Simulation summary

Within r²SCAN+rVV10, Cu$_{2}$HgSnSe$_{2}$S$_{2}$ (space group C2) is found to have a volume of 22.6 Å³/atom.
ZnGaAlO$_{4}$ (space group Cmcm) was studied in r²SCAN, where its volume equals 10.2 Å³/atom.
InAsSe (space group Pnma) was studied in r²SCANh, where its volume equals 28.4 Å³/atom.
Be8Cd8Ge16AsP31 (space group P1) was studied in r²SCANh, where its volume equals 19.9 Å³/atom.
La$_{2}$Pt$_{6}$Si (space group P$\bar{3}$m1) was studied in r²SCAN, where its volume equals 18.8 Å³/atom.
Within r²SCAN, Hf$_{6}$In$_{2}$N (space group P$\bar{3}$m1) is found to have a volume of 19.5 Å³/atom.
RbPtAs (space group Cmcm) was studied in r²SCAN, where its volume equals 24.2 Å³/atom.
Within r²SCAN, TmRuZn (space group Pnma) is found to have a volume of 17.8 Å³/atom.
Within B3LYP, Cu8HfSn3S12 (space group P1) is found to have a volume of 21.5 Å³/atom.
Measurements on NdFeO3 (Pnma) find a volume of 11.82 Å³/atom (293 K, diffraction). Within HSE06, neodymium orthoferrite perovskite is found to have a volume of 11.8 Å³/atom.
Ta$_{4}$WSi$_{3}$ (space group I4/mcm) was studied in r²SCAN, where its volume equals 15.4 Å³/atom.
Within r²SCAN, Ca3ZnAl4O10 (space group Pca21) is found to have a volume of 12.7 Å³/atom.